We ran PBE on MgZrRuIn (F-43m) and found that its computed band gap is 0.00 eV.
We ran MEAM (force field) on MnFe (P4/mmm) (-4.5% biaxial strain in the (100) plane) (remark: without LO-TO splitting) and found that its top optical phonon is 234 cm-1.
We ran PBE+D3(BJ) on 6H-cadmium diiodide (P-3m1) and found that its lattice constant a is 4.241 Å, its lattice constant c is 20.50 Å, its density is 5.712 g/cm³, its mean distance to the nearest neighbour is 2.998 Å, its shortest distance from Cd to its first shell of neighbours is 2.998 Å and its longest distance from Cd to its first shell of neighbours is 2.998 Å. As measured, it has a = 4.24, c = 20.52 Å (P-3m1 polytype with c = 20.52 A). As measured, CdI2 (α) has a density of 5.67 g/cm³.
We ran PET-OMat-S (machine-learned potential) on GaAlNP (R3m) and found that its elastic constant C44 is 50.40 GPa, its Poisson's ratio (Hill average) is 0.262, its Vickers hardness (empirical estimate) is 9.155 GPa, its longitudinal speed of sound in a polycrystal is 7.025 km/s, its transverse speed of sound in a polycrystal is 3.990 km/s and its elastic Debye temperature is 530.3 K.
When SnGe3S4 (C2/m) (biaxially strained by -1% in the (001) plane) is calculated with PBEsol, the computed band gap is 0.00 eV. As measured, Ge0.75Sn0.25S (Pnma) has a band gap of 1.4 eV (nanostructure, diffuse reflectance).
We ran PBEsol on RuCoSi2 (P4/mmm) (12 GPa) and found that its lattice constant a is 2.834 Å, its lattice constant c is 5.447 Å, its density is 8.205 g/cm³, its mean distance to the nearest neighbour is 2.398 Å, its shortest distance from Ru to its first shell of neighbours is 2.476 Å and its longest distance from Ru to its first shell of neighbours is 2.834 Å.
We ran SCC-DFTB (tight binding) on 4H hexagonal metallic silver and found that its density of states within about 0.2 eV of the Fermi level is 0.345 states/eV per atom and its mean Fermi velocity is 11.29 10⁵ m/s.
We ran PBEsol on WMoSi2C4 (P3m1) (P3m1-ordered, unlike-pair fraction 10%) and found that its energy of formation is 0.22 eV/atom.
When TiGe (F-43m) is calculated with SevenNet-0 (machine-learned potential) (remark: doubtful: the cell is unstable against strain in DFT), the elastic constant C11 is 38.92 GPa, the elastic constant C12 is 40.26 GPa and the elastic constant C44 is -11.45 GPa.
We ran PBE on Ba2AlTaO6 (P4/mmm) and found that its density is 7.303 g/cm³, its mean distance to the nearest neighbour is 2.148 Å, its lattice constant a is 4.032 Å, its lattice constant c is 8.090 Å and its mean distance from the Al site to its 6 nearest neighbours is 2.029 Å.
When HfZrTi2O8 (C2/m) (-2.25% axial strain along [001] at fixed cross-section) is calculated with CHGNet 0.3.0 (machine-learned potential), the energy relative to the unstrained cell is 5.199 meV/atom and the uniaxial stress, positive in tension is -6.188 GPa.
We ran r2SCAN+D4 on Mg2ZnO3 (P-3m1) (remark: without LO-TO splitting) and found that its top optical phonon is 640 cm-1.